formula	space group	system	functional	remark	result	measured
In8Te3Se3S2	P3m1, #156	Si_{In} center (site 4 of 8), dopant: Si, 12.5%	PBE+D3(BJ)	doubtful	total spin moment ms of the cell 0.184 μB; maximum spin magnetic moment on a single atom 0.045 μB	-
Ni6Co	C2/m, #12	(100) slab, 5.0 Å thick film	r2SCAN	-	work function Φ 4.63 eV	-
GeSb2Te4	R-3m, #166	(10-11) slab, 3.7 Å thick film	PET-OMAD-S (machine-learned potential)	-	surface formation energy 0.41 J/m²	-
C	Fd-3m, #227	(110) slab, 5.0 Å film with H-terminated surfaces	r2SCAN	-	ionization potential 3.53 eV	-
Ga2NP	P3m1	neutral P vacancy (site 1 of 3), 36-atom cell	PBE	-	average outward relaxation of the first-neighbor shell around the defect -0.281 Å; largest displacement of a host atom 0.314 Å	-
rock-salt LiI	-	-	SevenNet-0+D3(BJ) (machine-learned potential)	-	volume per atom 25.2 Å3/atom	volume = 27.00 Å³/atom (diffraction)
SnP2S6	R3	sheet, 2 layers	LDA	-	electron affinity 5.29 eV	-
hcp Ag	P63/mmc	(10-10) surface, 9.9 Å film	LDA	doubtful: it includes the strain energy of another functional's geometry	surface formation energy 1.15 J/m²	Ag (Fm-3m): mean surface energy = 1.14 J/m² (crystal-vapour)
Cu	Fm-3m	-	PBEsol	-	electronic DOS in a window of about ±0.4 eV centered on the Fermi energy 0.326 states/eV per atom; direction-averaged Drude plasma frequency 9.105 eV; direction-averaged ρλ 6.544 10⁻¹⁶ Ω m²	plasma energy = 8.8 eV (Drude fit to optical data)
GaP	-	neutral P_{Ga} center, 32-atom simulation cell, P-rich chemical potentials	r2SCAN	-	defect formation enthalpy ΔHf 2.21 eV	-
SnSi2Ge3	Imm2, #44	-	PBE	doubtful: the gap is so narrow that the bands may be inverted	electron effective mass 0.27 m_0	-
ordered Si0.5Ge0.5	P-6m2, #187	Mn_{Si} center, 1 out of 18	PBE	-	substitution energy 1.75 eV	-
Hf2GeSiO8	C2, #5	Ta_{Hf} center (site 2 of 2), 1 out of 4	r2SCAN	-	a-axis length 6.766 Å; cell parameter along the b axis 10.35 Å; cell parameter along the c axis 4.784 Å; average bond length at the dopant site (8 nearest neighbors) 2.168 Å; lattice volume change on a per-atom basis -0.648 %	-
Al4W	I4/m, #87	(110) slab, 13.9 Å thick film	WC	-	work function Φ 4.03 eV	-
ordered Sn0.5Si0.5O2	P21/c, #14	-	PBEsol	-	minimum distance between any two atoms 1.743 Å	-
γ-Y2Si2O7	P21/c	-	PBEsol	-	calculated min. direct gap 5.027 eV	-